Calculated properties

iron gallium silicide (Fe3GaSi2) (space group P6/mmm) (+0.8% biaxial strain in the (0001) plane) was studied in DFT (LDA), where its calculated energy gap equals 0.00 eV.
Within hybrid DFT (HSE06), rock-salt InP (space group Fm-3m) is found to have a volume of 20.6 Å^3/atom. When InP (F-43m) is measured, the volume is 25.27 Å³/atom (diffraction).
the Mg-Mn-Sn compound MgMnSn (space group P4/nmm) was studied in DFT-PBEsol, where its B_0 equals 61 GPa.
Within r²SCAN+D3(BJ), beryllium mercury zinc telluride (Be2HgZnTe4) (space group P3m1) is found to have a calculated minimum vertical band gap of 1.201 eV.